When Sb2Se3 (Pnma) is measured, the volume is 27.09 Å³/atom (diffraction). When Sb2Se3 (R-3c, #167) is calculated with r2SCAN, the volume is 31.1 Å3/atom.

We ran r2SCAN on AgAlSiTeSe3 (P1, #1) and found that its Se–neighbour distance averaged over the 3 closest atoms is 2.466 Å.

When NiAg4Sn (C2/m) is calculated with PBEsol, the DOS within ~0.2 eV of E_F is 0.397 states/eV per atom, the modulus of rigidity (Hill average) is 22.90 GPa, the aggregate Young's modulus Y (VRH) is 64.47 GPa, the VRH Poisson's ratio is 0.408, the longitudinal wave speed c_L in a polycrystal is 3.791 km/s and the v_t (polycrystal) is 1.496 km/s.

When La2Ni2GeAs (P-6m2, #187) is calculated with HSE06, the DOS within ~0.2 eV of E_F is 0.361 states/eV per atom.

When ZrTiHf2O8 (Immm, #71) is calculated with PET-OMAD-S (machine-learned potential), the isotropic average of the lattice thermal conductivity tensor at 300 K is 7.236 W m⁻¹ K⁻¹ and the direction-averaged lattice contribution to the thermal conductivity at 300 K with every element isotopically pure is 7.259 W m⁻¹ K⁻¹.

When Pt2Cu (P63/mmc, #194) is calculated with r2SCAN, the DOS within ~0.2 eV of E_F is 0.848 states/eV per atom, the isotropically averaged Drude plasma energy is 7.501 eV, the free-carrier plasma energy in the ab plane is 8.184 eV, the Drude plasma energy ħω_p along the c axis is 5.905 eV, the mean ρ_0 × λ over crystal directions is 5.902 10⁻¹⁶ Ω m² and the basal-plane ρλ is 5.293 10⁻¹⁶ Ω m².

We ran PBEsol on CoRhPt4Al6 (I4/mmm, #139) (remark: without LO-TO splitting) and found that its highest Γ-point phonon frequency is 359 cm^-1.

When La3ScS6 (P3m1, #156) is calculated with r2SCAN, the lowest q = 0 optical phonon frequency ν_opt (minus sign if imaginary) is 54.45 cm^-1, the mean electronic dielectric constant ε_∞ is 6.805, the long-wavelength refractive index n_∞ averaged over polarisation directions is 2.609 and the n_e − n_o is -0.073.

When SnPbSi2O8 (C2/m, #12) is calculated with PBEsol, the v_t (polycrystal) is 3.966 km/s and the Debye temperature Θ_D from the average sound velocity is 604.3 K.

When La2PtAgZn4 (Amm2, #38) is calculated with MS0, the DOS within ~0.2 eV of E_F is 0.529 states/eV per atom.

When VIr3 (Pm-3m, #221) (+3% [001] uniaxial strain, lateral dimensions fixed) is calculated with PBEsol, the DOS within ~0.2 eV of E_F is 0.590 states/eV per atom, the mean Fermi velocity ⟨v_F⟩ is 4.548 10⁵ m/s, the strain energy is 20.78 meV/atom and the axial stress under uniaxial loading (tensile positive) is 15.82 GPa.

We ran r2SCAN on Sn3Si3N8 (R-3m, #166) and found that its electron effective mass m* is 0.22 mₑ.

We ran r2SCAN on rutile SnO2 ([001], [110] shear strain component = +2.4%) and found that its strain energy is 2.163 meV/atom and its shear stress τ is 2.389 GPa.

We ran HSE06 on CuHg2AlTe4 (I-42m) and found that its electron effective mass m* is 0.08 mₑ.

When InSe (R3m) is measured, a = 4.002, c = 24.961 Å (γ, single crystal) and the density is 5.59 g/cm³ (rhombohedral). When 3R-InSe is calculated with r2SCAN+D3(BJ), the unit-cell edge length a is 4.024 Å, the unit-cell edge length c is 25.31 Å, the ρ_calc is 5.442 g/cm^3 and the avg. NN distance r_NN is 2.645 Å.

We ran PET-OMAD-S (machine-learned potential) on Ta5NbN6 (P-6, #174) (remark: without LO-TO splitting) and found that its highest Γ-point phonon frequency is 705 cm^-1.